DFT results

revPBE0 gives CaAgSeCl (R-3m) (-1.5% biaxial strain in the (0001) plane) a calculated lowest direct bandgap of 3.356 eV.
r2SCAN meta-GGA predicts that Zn2La3Si (Cmmm) has an atomic volume of 26.3 Å³/atom.
DD-RSH-CAM predicts that WZnBa2O6 (Fm-3m) (+2.4% equibiaxial strain in (110)) has a calculated lowest direct bandgap of 5.593 eV.
B3LYP gives CsPbBr3 (R-3c) an atomic volume of 43.8 Å³/atom. Experimentally, CsPbBr3 (Pnma) has a volume of 39.83 Å³/atom (diffraction).
PET-MAD-S 1.6 (machine-learned potential) predicts that ScYCS (P63mc) has a single-crystal elastic constant C44 of 78.23 GPa, a Hill-averaged Poisson ratio of 0.196, an aggregate compressional wave velocity VP of 7.087 km s⁻¹, a S-wave velocity of the polycrystalline material of 4.360 km s⁻¹ and a Debye temperature ΘD from the average sound velocity of 553.2 K.
HSE06 hybrid DFT predicts that Al2Ga3BAs6 (P3m1) (+0.8% equibiaxial strain in (0001)) has a calculated electronic band gap of 0.63 eV.
r2SCAN meta-GGA predicts that AlCuCoNb (F-43m) has a heat of formation of -0.27 eV per atom.
r2SCAN meta-GGA predicts that Ga2AlBi3 (Pmm2) (on the lattice of Ga2AlSb3) has a mean nearest-neighbour distance of 2.660 Å and an average Bi-site bond length (4 nearest neighbors) of 2.662 Å.
HSE06 hybrid DFT predicts that Cd4S2SeTe (R3m) has an electron effective mass of 0.13 mₑ.
WC gives γ′-Co4N (uniaxial strain ε = +1% along [111]) a calculated electronic band gap of 0.00 eV.
vdW-DF3-opt2 predicts that Ba9TeSe2 (C2/m) has a near-Fermi-level density of states (DOS, window half-width ≈ 0.4 eV) of 1.315 states/eV per atom.
GGA-PBEsol predicts that MgSb2 (Immm) has a heat of formation of -0.14 eV per atom.
r2SCAN meta-GGA gives GaAlBaSe4 (Ama2) an average bond length from Al to its 4 closest atoms of 2.404 Å.
MS-B86bl gives CoSrSi (P4/nmm) a near-Fermi-level density of states (DOS, window half-width ≈ 0.2 eV) of 0.539 states/eV per atom.
GGA-PBEsol predicts that IrLaH6 (R-3m) has a bulk modulus K of 75 GPa.
HSE06 hybrid DFT predicts that Al4In2P3As3 (P3m1) (+2% equibiaxial strain in (0001)) has a lowest ω_opt(Γ) (< 0 if imaginary) of 39.73 1/cm.